First-principles data

Compound  Space group  Case  experiment  Method  Remark  Result
rhombohedral CoMoRuSi₃  R3m  Al_Si defect (next to 4 Co and 6 Si), 1 in 18  -  DFT (r2SCAN)  -  mean density of states in a window of roughly ±0.4 eV centred on EF 0.350 states/eV per atom
ZrSc3N4  Pm-3m  neutral Sc vacancy, 32-atom cell  -  DFT (r2SCAN)  -  mean density of states in a window of roughly ±0.4 eV centred on EF 0.079 states/eV per atom
D024 TiPd3  P63/mmc  Bi substituting for Ti (site 2 of 2), 1 in 12  -  HSEsol  -  mean density of states in a window of roughly ±0.4 eV centred on EF 0.278 states/eV per atom
hexagonal In₂Pt₃  P6₃/mmc  Ca_Pt defect, 1 in 24  -  BEEF-vdW  -  mean density of states in a window of roughly ±0.4 eV centred on EF 0.273 states/eV per atom
Zr2Cu2GeSiP2  P-4m2  neutral Zr interstitial, 32-atom cell  -  HSE03  -  mean density of states in a window of roughly ±0.4 eV centred on EF 0.235 states/eV per atom
Hf2VCN2  P3m1  Ti substituting for Hf (next to 6 N), 1 in 8  -  BEEF-vdW  doubtful: the cells may differ in a second way, such as a distortion that only some of them made, so their differences needn't come from the stated change  mean density of states in a window of roughly ±0.4 eV centred on EF 0.371 states/eV per atom
trigonal HfMo₂N₄Nb  P3m1  Nb_Hf× defect, 32-atom cell  -  r2SCAN+SOC  -  mean density of states in a window of roughly ±0.4 eV centred on EF 0.475 states/eV per atom
ZrTaV2Ge2  P4mm  Ti substituting for Zr, 1 in 4  -  r2SCAN+SOC  -  mean density of states in a window of roughly ±0.4 eV centred on EF 0.450 states/eV per atom
monoclinic Co₉La₂Y  C2/m  -  -  DFT (PBEsol)  -  mean density of states in a window of roughly ±0.4 eV centred on EF 1.399 states/eV per atom; spin polarization near the Fermi level -54.35 %; maximum local spin moment 1.419 μB
monoclinic ordered Ru₂Si₀.₂₅Ge₀.₇₅  Pm  -  -  DFT (r2SCAN)  -  mean density of states in a window of roughly ±0.4 eV centred on EF 0.801 states/eV per atom; energy of mixing ΔE_mix (reference states: Ru₂Si and Ru₂Ge, both in space group Pnma) 3.817 meV/atom
NbRh2Cu  P4/mmm  -  -  HSEsol  -  mean density of states in a window of roughly ±0.4 eV centred on EF 0.208 states/eV per atom
triclinic Si₁₆V₉Zn₂  P1  close pair  -  DFT-LDA  -  mean density of states in a window of roughly ±0.4 eV centred on EF 0.469 states/eV per atom
tetragonal MgO₄V₂  I4₁/amd  -  ordered moment 0.7 μB (for V, neutron diffraction)  DFT-LDA  not the ground state  mean density of states in a window of roughly ±0.4 eV centred on EF 0.695 states/eV per atom; spin polarization near the Fermi level 69.81 %; maximum local spin moment 1.675 μB
MgY2Zn3  P-3m1  Sr substituting for Y (site 3 of 3), 1 in 12  -  r2SCAN+D3(BJ)-ATM  -  mean density of states in a window of roughly ±0.4 eV centred on EF 0.468 states/eV per atom
monoclinic Te₈Ti₅  C2/m  V_Te× defect (site 1 of 3), 26-atom cell  -  HSE12s  -  mean density of states in a window of roughly ±0.4 eV centred on EF 0.398 states/eV per atom
Hf2Ge  I4/mcm  La substituting for Hf, 1 in 16  -  WC  -  mean density of states in a window of roughly ±0.4 eV centred on EF 0.528 states/eV per atom